Calculated properties

Ga2TeS in P63mc | DFT (LDA) (remark: doubtful) | mean electron mass: 0.16 electron masses
NbO₄Y in P2/c, #13 | TASK | hole mass (harmonic mean over directions): 1.822 m_e
AuCaGaLa in F4̄3m, #216 | PET-OMat-S (machine-learned potential) | shear modulus (Hill average): 20.41 GPa | Young's modulus (Hill average): 54.17 GPa | elastic constant C11: 69.09 GPa | elastic constant C12: 43.68 GPa | elastic constant C44: 28.05 GPa | Poisson's ratio (Hill average): 0.327
Mg₂SeTe in R3m, #160 | PET-MAD-S 1.6+D3(BJ) (machine-learned potential) | mean lattice thermal conductivity at 300 K: 13.10 W/(m K) | lattice thermal conductivity across the c axis at 300 K: 13.98 W/(m K) | lattice thermal conductivity along the c axis at 300 K: 11.35 W/(m K) | mean lattice thermal conductivity at 300 K with a single isotope of each element: 13.90 W/(m K)
Mg₄S₂SeTe in Amm2, #38 | DFT-HSE06 | mean electron mass: 0.26 electron masses
Lu₂O₂S in P6₃/mmc, #194 | PET-OMat-S+D3(BJ) (machine-learned potential) | bulk modulus: 138 GPa
CaZn2As2 in P-3m1 | DFT-PBEsol | lattice constant a: 4.125 Å | lattice constant c: 6.914 Å | density: 5.227 g/cm³ | mean distance to the nearest neighbour: 2.598 Å | shortest distance from Zn to its first shell of neighbours: 2.504 Å | longest distance from Zn to its first shell of neighbours: 2.583 Å [lab value: a = 4.162, c = 7.01 Å (CaAl2Si2 type, X-ray diffraction), density = 5.06 g/cm³ (CaAl2Si2 type, X-ray density, X-ray diffraction)]
Bi₃La₄PbZr₄ in I4mm, #107 | DFT-HSE06 | density of states within about 0.4 eV of the Fermi level: 0.761 states/eV per atom | energy of mixing from LaZrBi and LaZrPb in the P4/nmm structure: -2.657 meV/atom
CIr in P6₃/mmc, #194 | rMS-RPBEl | density of states within about 0.2 eV of the Fermi level: 0.754 states/eV per atom | mean Fermi velocity: 3.736 10⁵ m/s
pyrite-type SiO2 in Pa-3, at 3 GPa | PBE0 | calculated smallest direct gap: 7.547 eV [lab value: SiO2 (P42/mnm) at ambient pressure: optical gap = 8.75 eV (single crystal, 290 K, optical absorption threshold)]
B₃In₂Sb₅ in R3m, #160 | DFT (LDA) (remark: doubtful) | density of states within about 0.2 eV of the Fermi level: 0.447 states/eV per atom
AgHg₂LuS₂Se₂ in Cm, #8 | MS0 | energy of formation: -0.66 eV per atom
As₄Se₃ in R3̄m, #166, at 4.5 GPa | DFT (LDA) (remark: without LO-TO splitting) | top optical phonon: 266 cm⁻¹
LuMoO4Br in P-1, +1.6% uniaxial strain along [001], other dimensions held | DFT-r2SCAN | energy relative to the unstrained cell: 1.654 meV/atom | uniaxial stress, positive in tension: 1.897 GPa
chalcopyrite AgGaTe₂, -0.75% uniaxial strain along [110] | DFT-r2SCAN | calculated band gap: 0.75 eV [lab value: unstrained AgGaTe2 (chalcopyrite, I-42d): band gap = 1.31 eV (300 K, direct)]
CoFePbTa in F4̄3m, #216 | DFT-PBEsol | net moment: 0.50 μB per atom
PbSi5C6 in Pmm2 | DFT-PBEsol | bulk modulus: 196 GPa
BaAl2Se2Te2 in Cccm, +2% uniaxial strain along [100] | DFT-r2SCAN | lattice constant a: 6.650 Å | lattice constant b: 11.82 Å | lattice constant c: 11.88 Å | density: 4.299 g/cm³ | mean distance to the nearest neighbour: 2.632 Å | shortest distance from Ba to its first shell of neighbours: 3.532 Å
B₄MoSi in P6/mmm, #191 | DFT-r2SCAN | resistivity times mean free path, ρλ (along c): 8.722 10⁻¹⁶ Ω m²
STi in P6₃/mmc, #194, -0.8% biaxial strain in the (10-10) plane | DFT-PBEsol | mean Fermi velocity: 2.815 10⁵ m/s | energy relative to the unstrained cell: 1.615 meV/atom | mean in-plane stress, positive in tension: -2.333 GPa
AlO₄V in P2/c, #13 | DFT (LDA) | hole mass (harmonic mean over directions): 0.940 m_e
HfNi₂Pt in P4/mmm, #123 | DFT-r2SCAN (remark: without LO-TO splitting) | top optical phonon: 230 cm⁻¹
L12-ordered Fe₃Pt | HSEsol | calculated band gap: 0.00 eV
NbPt₂Ta in C2/m, #12, +2.4% biaxial strain in the (001) plane | DFT-PBEsol (remark: without LO-TO splitting) | top optical phonon: 211 cm⁻¹
Lu₂PRu in Amm2, #38 | DFT (LDA) | density of states within about 0.2 eV of the Fermi level: 0.496 states/eV per atom | mean Fermi velocity: 3.610 10⁵ m/s
CaSrGaSi in Amm2 | DFT-HSE06 (remark: doubtful) | mean Fermi velocity: 5.133 10⁵ m/s
Co₃Fe₆Ge₂Si in C2/m, #12 | PBEsol+DMFT | largest lasting moment of a d shell in the paramagnet: 1.881 μB | largest instantaneous moment of a d shell: 2.362 μB
Ge₃Si₂ in R3̄m, #166, +1.5% biaxial strain in the (0001) plane | DFT-PBEsol | volume: 22.1 Å³ per atom
Ag₂AlO₄Sc in P6̄m2, #187, 2 + 2 superlattice | DFT-PBEsol | bulk modulus: 149 GPa
Li₂Rb₂SeTe in Imma, #74, +2% uniaxial strain along [001], other dimensions held | DFT-PBEsol | lowest optical phonon at the zone centre (negative if imaginary): 54.74 cm⁻¹ | mean electronic relative permittivity: 4.392 | long-wavelength refractive index (mean over directions): 2.096
InTe in R3m, #160, -3% biaxial strain in the (0001) plane | PET-MAD-S 1.6+D3(BJ) (machine-learned potential) (remark: without LO-TO splitting) | top optical phonon: 218 cm⁻¹
Cd₃HfMg₃O₈ in C2/m, #12 | AM05 | energy of formation: -2.12 eV per atom